DFT results

r2SCAN predicts that InCuGa2O4 [P-6m2] (remark: without LO-TO splitting) has a highest phonon wavenumber at q = 0 (without LO–TO splitting) of 730 cm^-1.

vdW-DF-cx predicts that MgAg [Pm-3m] (remark: without LO-TO splitting) has a highest phonon wavenumber at q = 0 (without LO–TO splitting) of 218 cm^-1.

PET-OMAD-S+D3(BJ) (machine-learned potential) predicts that ordered In0.5Ga0.5S [P-6m2, No. 187] (remark: without LO-TO splitting) has a highest phonon wavenumber at q = 0 (without LO–TO splitting) of 337 cm^-1.

r2SCAN predicts that elpasolite caesium lithium yttrium chloride [Fm-3m, No. 225] (uniaxial [110] strain of +2%, laterally clamped) (remark: without LO-TO splitting) has a highest phonon wavenumber at q = 0 (without LO–TO splitting) of 276 cm^-1.

PBE+D3 predicts that trigonal barium silicide ([11-20]–[0001] shear strain: +3%) (remark: without LO-TO splitting) has a highest phonon wavenumber at q = 0 (without LO–TO splitting) of 408 cm^-1. When BaSi2 (orthorhombic, Pnma) is measured, the highest zone-centre phonon is 486 cm⁻¹ (film, Raman microscopy).

PET-MAD-S 1.6 (machine-learned potential) predicts that ordered Sc0.6In0.4N [I4/mmm, No. 139] (remark: without LO-TO splitting) has a highest phonon wavenumber at q = 0 (without LO–TO splitting) of 620 cm^-1.

SevenNet-0 (machine-learned potential) gives YGa3Te4 [I422, No. 97] (remark: without LO-TO splitting) a highest phonon wavenumber at q = 0 (without LO–TO splitting) of 185 cm^-1.

PET-OMat-S (machine-learned potential) predicts that MnTa2NbO8 [Imm2] (remark: not the ground state; without LO-TO splitting) has a highest phonon wavenumber at q = 0 (without LO–TO splitting) of 791 cm^-1.

MACE-MPA-0 (machine-learned potential) gives Pb3NSb [Pm-3m] (remark: without LO-TO splitting) a highest phonon wavenumber at q = 0 (without LO–TO splitting) of 66 cm^-1.

MACE-MPA-0 (machine-learned potential) predicts that ordered Sc0.8In0.2N [R-3m, No. 166] (remark: without LO-TO splitting) has a highest phonon wavenumber at q = 0 (without LO–TO splitting) of 606 cm^-1.

PBEsol gives Cd2HgTe3 [I-4m2] (-2.4% biaxial strain in the (001) plane) (remark: without LO-TO splitting) a highest phonon wavenumber at q = 0 (without LO–TO splitting) of 154 cm^-1.

PBEsol gives ThAu2 [P6/mmm] (remark: without LO-TO splitting) a highest phonon wavenumber at q = 0 (without LO–TO splitting) of 146 cm^-1.

PET-OMat-S (machine-learned potential) predicts that zinc-blende Sn0.5Ge0.5 (at 6 GPa) (remark: without LO-TO splitting) has a highest phonon wavenumber at q = 0 (without LO–TO splitting) of 250 cm^-1.

MACE-MPA-0 (machine-learned potential) predicts that YAl2GaN4 [I4/mmm, No. 139] (remark: without LO-TO splitting) has a highest phonon wavenumber at q = 0 (without LO–TO splitting) of 717 cm^-1.

SevenNet-0 (machine-learned potential) gives ordered GeS0.25Se0.375Te0.375 [Pmm2, No. 25] (remark: without LO-TO splitting) a highest phonon wavenumber at q = 0 (without LO–TO splitting) of 238 cm^-1.

SevenNet-0 (machine-learned potential) predicts that PtPd4NiSi3 [Pm, No. 6] (remark: doubtful: it relaxed to a cell whose proportions differ from the given one's by over 8%; without LO-TO splitting) has a highest phonon wavenumber at q = 0 (without LO–TO splitting) of 355 cm^-1.

PBEsol predicts that In5AlP6 [P-4m2, No. 115] (at 6 GPa) (remark: without LO-TO splitting) has a highest phonon wavenumber at q = 0 (without LO–TO splitting) of 448 cm^-1.

MACE-MPA-0 (machine-learned potential) predicts that Al2NP [R3m, No. 160] (ε_biax = +3% in the (0001) plane, all other strains zero) (remark: without LO-TO splitting) has a highest phonon wavenumber at q = 0 (without LO–TO splitting) of 624 cm^-1.

MACE-MPA-0 (machine-learned potential) gives Co3Pt2 [C2/m, No. 12] (remark: without LO-TO splitting) a highest phonon wavenumber at q = 0 (without LO–TO splitting) of 210 cm^-1.

PET-OMat-S (machine-learned potential) gives Co5Pd3Si2Ge2 [Pmm2] (remark: without LO-TO splitting) a highest phonon wavenumber at q = 0 (without LO–TO splitting) of 434 cm^-1.

MACE-MPA-0 (machine-learned potential) predicts that KSe3Cl [R3m, No. 160] (remark: without LO-TO splitting) has a highest phonon wavenumber at q = 0 (without LO–TO splitting) of 295 cm^-1.

PBE+D3(BJ) gives ordered GeS0.5Se1.5 [P3m1, No. 156] (remark: without LO-TO splitting) a highest phonon wavenumber at q = 0 (without LO–TO splitting) of 347 cm^-1.

PET-MAD-S 1.6 (machine-learned potential) gives ordered W0.5Mo0.5S3 [P4/mmm, No. 123] (remark: without LO-TO splitting) a highest phonon wavenumber at q = 0 (without LO–TO splitting) of 436 cm^-1.

LDA gives a sheet of TlBr (remark: without LO-TO splitting) a highest phonon wavenumber at q = 0 (without LO–TO splitting) of 124 cm^-1.